In experiments on CuGaSe2 (I-42d), a = 5.607, c = 10.99 Å.
Q: What does revPBE+D3 give for chalcopyrite CuGaSe2 (I-42d, no. 122)?
A: The lattice constant a is 5.570 Å and the c is 11.036 Å.

In the lab, Y3Al5O12 (Ia-3d) shows a = 12.009 Å.
Task: estimate the PBE0 result for YAG (Y3Al5O12) (Ia-3d, no. 230).
Answer: lattice constant a 11.994 Å

Q: What does r2SCAN give for Pd2HfGa (Fm-3m)?
A: The lattice constant a is 6.378 Å.

Q: What does r²SCAN+rVV10 give for YNiAl2 (Cmcm)?
A: The lattice constant a is 4.025 Å, the b is 10.254 Å and the c is 6.819 Å.

As measured, Pd3Si (Pnma) has a = 5.735, b = 7.555, c = 5.26 Å (diffraction, on the paper's own axes).
Q: What does r²SCAN+D3 give for Pd3Si (Pnma)?
A: The lattice constant a is 5.776 Å, the b is 7.518 Å and the c is 5.249 Å.

Experimentally, Ca4PrO(BO3)3 (Cm) has a = 8.135, b = 16.067, c = 3.602 Å (295 K, powder XRD, on the paper's own axes).
Task: estimate the B3LYP result for Ca4PrO(BO3)3 (Cm, no. 8).
Answer: lattice constant a 8.206 Å, b 16.187 Å, c 3.642 Å and unit-cell angle β 101.41 degrees

When AlSb (F-43m) is measured, a = 6.136 Å (zincblende, 298 K).
Q: What does revPBE give for AlSb?
A: The lattice constant a is 6.263 Å.

Experiment gives BaEr2CuO5 (Pnma) a = 12.12, b = 5.613, c = 7.093 Å (diffraction, on the paper's own axes).
Q: What does r²SCAN+U give for BaEr2CuO5 (Pnma, no. 62)?
A: The lattice constant a is 12.066 Å, the b is 5.619 Å and the c is 7.076 Å.

In the lab, Na3MoO4Cl (P4/nmm) shows a = 7.494, c = 5.341 Å (296 K, diffraction).
Q: What does PBEsol give for Na3MoO4Cl (P4/nmm, no. 129)?
A: The lattice constant a is 7.482 Å and the c is 5.316 Å.

Q: What does r²SCAN+rVV10 give for Ba6BiB3S12 (P2_1/c, no. 14)?
A: The lattice constant a is 12.902 Å, the b is 21.126 Å, the c is 8.367 Å and the unit-cell angle β is 101.57 degrees.

As measured, Zr2Ni (I4/mcm) has a = 6.425, c = 5.299 Å (tetragonal, X-ray diffraction).
Task: estimate the HSEsol result for CuAl2-type Zr2Ni.
Answer: lattice constant a 6.372 Å and c 5.247 Å

Measurements on BaIrO3 (Pm-3m) find a = 4.101 Å (diffraction).
Q: What does r2SCAN give for BaIrO3 (Pm-3m, no. 221)?
A: The lattice constant a is 4.027 Å.

As measured, CeFe4P12 (Im-3) has a = 7.791 Å (single crystal, 300 K, synchrotron X-ray azimuthal scan).
Task: estimate the BEEF-vdW result for filled skutterudite CeFe4P12.
Answer: lattice constant a 7.799 Å

As measured, CrF3 (R-3c) has a = 4.986, c = 13.214 Å (time-of-flight neutron powder diffraction).
Q: What does revTPSS give for CrF3 (R-3c, no. 167)?
A: The lattice constant a is 5.070 Å and the c is 13.249 Å.

In experiments on GdFe2 (Fd-3m), a = 7.367 Å (as prepared, not degassed, possible hydrogen contamination).
Q: What does PBEsol give for cubic Laves phase GdFe2?
A: The lattice constant a is 7.120 Å.

Measurements on BiTeCl (P63mc) find a = 4.245, c = 12.399 Å (hexagonal layered low-pressure phase, single crystal, single-crystal XRD).
Q: What does BEEF-vdW give for BiTeCl (P6_3mc, no. 186)?
A: The lattice constant a is 4.341 Å and the c is 13.601 Å.

Experiment gives BiSCl (Pnma) a = 7.751, b = 3.995, c = 9.992 Å (diffraction, on the paper's own axes).
Task: estimate the r²SCAN-L result for demicheleite-(Cl) (BiSCl).
Answer: lattice constant a 7.793 Å, b 4.003 Å and c 10.400 Å

When CaSiN2 (Pbca) is measured, a = 5.123, b = 10.207, c = 14.823 Å (150 K, diffraction, on the paper's own axes).
Task: estimate the B3LYP result for CaSiN2 (Pbca).
Answer: lattice constant a 5.180 Å, b 10.299 Å and c 14.782 Å

In experiments on CsBr (Pm-3m), a = 4.29 Å (CsCl type).
Task: estimate the B3LYP result for B2 CsBr.
Answer: lattice constant a 4.455 Å

When BaAg2SnS4 (I222) is measured, a = 6.885, b = 7.122, c = 8.136 Å (single crystal, single-crystal X-ray diffraction, on the paper's own axes).
Task: estimate the r²SCAN+rVV10 result for BaAg2SnS4 (I222, no. 23).
Answer: lattice constant a 6.854 Å, b 7.139 Å and c 8.085 Å

Q: What does PBEsol give for LiSrAl3N4 (P-1)?
A: The lattice constant a is 5.832 Å, the b is 7.465 Å, the c is 9.912 Å, the unit-cell parameter α is 83.57 degrees and the unit cell angle ∠(a, b) is 79.57 degrees.

Q: What does PBE give for Na2ZnGe2S6 (Cc, no. 9) (remark: it relaxed far from the starting structure)?
A: The lattice constant a is 7.460 Å, the b is 12.581 Å, the c is 11.813 Å and the unit-cell angle β is 103.12 degrees.

In experiments on MnTe2 (Pa-3), a = 6.94 Å (cP12).
Q: What does r²SCAN0 give for pyrite-type MnTe2?
A: The lattice constant a is 7.015 Å.

In the lab, CsO2 (I4/mmm) shows a = 6.28 Å (tetragonal, powder X-ray diffraction).
Q: What does PBE+D3 give for tetragonal CsO2 (I4/mmm, no. 139)?
A: The lattice constant a is 4.405 Å and the c is 7.293 Å.